Ge7SnS4Se4 (Cmmm)
functional: GGA-PBEsol
calculated band gap: 0.0 eV

rhombohedral CoCdS2 (R3m, no. 160)
functional: r²SCAN
electronic DOS in a window of about ±0.2 eV centered on the Fermi energy: 0.242 states/eV per atom
average band velocity magnitude at EF: 2.084 10⁵ m/s
spin polarisation of the electronic states near the Fermi level: -24.37 %
largest atomic spin magnetic moment: 2.378 μB

rhombohedral NbCrCN (R3m, no. 160)
functional: PET-OMat-S (machine-learned potential)
average volume per atom: 10 A^3/atom

tetragonal NbHfC2 (P4/mmm, no. 123)
functional: MACE-MPA-0 (machine-learned potential)
lowest Γ-point phonon frequency excluding acoustic modes (imaginary reported as negative): 158.2 1/cm

hexagonal ReSSe (P63mc, no. 186)
functional: PBE+D3(BJ)
lattice constant a: 3.126 Å
lattice parameter c: 12.60 Å
crystal density: 9.260 g cm⁻³
mean nearest-neighbor separation: 2.435 Å
distance from selenium to the closest atom in its first coordination shell: 2.578 Å
longest Se–neighbour distance in the first coordination sphere: 2.578 Å

tetragonal RhCo (P4/mmm, no. 123)
functional: GGA-PBE
average volume per atom: 13 A^3/atom

trigonal MoNbSe3S (P3m1, no. 156), +3% biaxial strain in the (0001) plane, other dimensions held
functional: GFN1-xTB (tight binding)
electronic density of states at the Fermi level N(EF): 1.242 states/eV per atom
strain-induced change in total energy: 14.59 meV atom⁻¹
average in-plane normal stress (+ tensile, − compressive): 3.952 GPa

trigonal Mg2EuSb2 (P-3m1, no. 164)
functional: GGA-PBE
E_form: -0.7 eV per atom

tetragonal PdCoLaSi2 (I-4m2, no. 119)
functional: GGA-PBE
remark: doubtful: it includes the strain energy of another functional's geometry
E_form: -0.7 eV per atom

monoclinic ordered W0.625Mo0.375 (P2, no. 3)
functional: SevenNet-0 (machine-learned potential)
compression modulus: 291 GPa

tetragonal Ag (I4/mmm, no. 139)
functional: GGA-PBE
electronic DOS in a window of about ±0.2 eV centered on the Fermi energy: 0.281 states/eV per atom
average band velocity magnitude at EF: 13.93 10⁵ m/s

dhcp Al
functional: WC
remark: doubtful
average band velocity magnitude at EF: 12.99 10⁵ m/s

orthorhombic Ti2Pb4Sb2O13 (Imm2, no. 44), +0.75% biaxial strain in the (100) plane
functional: GGA-PBE
lattice constant a: 7.391 Å
lattice constant b: 7.533 Å
lattice parameter c: 10.67 Å
crystal density: 7.691 g cm⁻³
mean nearest-neighbor separation: 2.062 Å
distance from lead to the closest atom in its first coordination shell: 2.307 Å

HfSSe, two-dimensional crystal, +0.8% uniaxial strain along a shortest lattice vector
functional: DFT-LDA
E_vac − E_CBM: 5.3 eV

InGaAlP3 (P3m1), +2% biaxial strain in the (0001) plane, other dimensions held
functional: GGA-PBE
orientationally averaged effective hole mass (harmonic average): 0.223 m0

rhombohedral ordered In0.75Ga0.25As (R3m, no. 160)
functional: MACE-MPA-0 (machine-learned potential)
lowest Γ-point phonon frequency excluding acoustic modes (imaginary reported as negative): 36.13 1/cm

WSiC2 (P63mc), +3% biaxial strain in the (0001) plane
functional: GGA-PBE
electronic DOS in a window of about ±0.2 eV centered on the Fermi energy: 0.485 states/eV per atom
strain-induced change in total energy: 27.70 meV atom⁻¹
average in-plane normal stress (+ tensile, − compressive): 11.98 GPa

tetragonal ordered PbHf0.5Zr0.5O3 (P4/mmm, no. 123)
functional: WC
E_form: -2.6 eV per atom

CsCl-type CsBr (Pm-3m, no. 221)
functional: r2SCAN+D3(BJ)
remark: without LO-TO splitting
highest Γ-point phonon frequency: 78 1/cm
observed: highest zone-centre phonon = 76.39 cm⁻¹ (measured phonon dispersion)

Ba2GaTaO6 (Fm-3m)
functional: HSEsol
calculated band gap: 5.4 eV

CsCl-type MnPd
functional: GGA-PBE
remark: not the ground state
electronic DOS in a window of about ±0.2 eV centered on the Fermi energy: 0.562 states/eV per atom
spin polarisation of the electronic states near the Fermi level: -51.37 %
largest atomic spin magnetic moment: 3.846 μB
observed: MnPd (P4/mmm): ordered moment = 4.4 μB (for Mn, neutron diffraction)

monoclinic FeRuS4 (P2/m, no. 10), +1.5% biaxial strain in the (010) plane
functional: GGA-PBEsol
remark: doubtful
⟨ε∞⟩: 20.33
long-wavelength refractive index n∞ averaged over polarisation directions: 4.509

cubic TaFePb2O6 (Fm-3m, no. 225), +3% uniaxial strain along [111]
functional: r²SCAN
remark: not the ground state
largest atomic spin magnetic moment: 3.972 μB
strain-induced change in total energy: 8.138 meV atom⁻¹
axial stress under uniaxial loading (tensile positive): 6.707 GPa
observed: unstrained TaFePb2O6 (alloy, R3m): ordered moment = 3.08 μB (for Fe, 10 K, neutron powder diffraction)

monoclinic Sn2Cu2Ag3Pd (Pm, no. 6), +1% biaxial strain in the (100) plane, other dimensions held
functional: GGA-PBE
electronic DOS in a window of about ±0.2 eV centered on the Fermi energy: 0.315 states/eV per atom

trigonal Ni3Pt2Ge2Si3 (P3m1, no. 156)
functional: GGA-PBEsol
electronic DOS in a window of about ±0.2 eV centered on the Fermi energy: 0.460 states/eV per atom

ZrCoAs (F-43m)
functional: GGA-PBE
remark: doubtful
average electron effective mass: 2.38 m0

trigonal ordered W0.25Mo0.75SSe (P3m1, no. 156), +2% biaxial strain in the (0001) plane
functional: r2SCAN+D3(BJ)
remark: doubtful: the gap is so narrow that the bands may be inverted
orientationally averaged effective hole mass (harmonic average): 0.803 m0

monoclinic W2VGe3Si3 (Cm, no. 8), -4.5% biaxial strain in the (001) plane, other dimensions held
functional: GGA-PBEsol
mean nearest-neighbor separation: 2.491 Å
distance from germanium to the closest atom in its first coordination shell: 2.505 Å
longest Ge–neighbour distance in the first coordination sphere: 2.684 Å

orthorhombic AlRhCu (Pmmm, no. 47), on the lattice of RuRhAl
functional: GGA-PBEsol
electronic DOS in a window of about ±0.2 eV centered on the Fermi energy: 0.458 states/eV per atom
average band velocity magnitude at EF: 6.191 10⁵ m/s

GeTe, two-dimensional crystal, +1% biaxial strain in its plane
functional: SevenNet-0 (machine-learned potential)
lowest Γ-point phonon frequency excluding acoustic modes (imaginary reported as negative): 55.77 1/cm

monoclinic Ta2S5 (C2/m, no. 12)
functional: MS2
remark: doubtful: it includes the strain energy of another functional's geometry
E_form: -0.7 eV per atom

cubic Zn3Sb2 (Pn-3m, no. 224)
functional: r²SCAN
crystal density: 5.899 g cm⁻³
mean nearest-neighbor separation: 2.719 Å
lattice constant a: 6.279 Å
average Sb-site bond length (6 nearest neighbors): 2.719 Å
observed: Zn3Sb2 (phase not stated): density = 6.327 g/cm³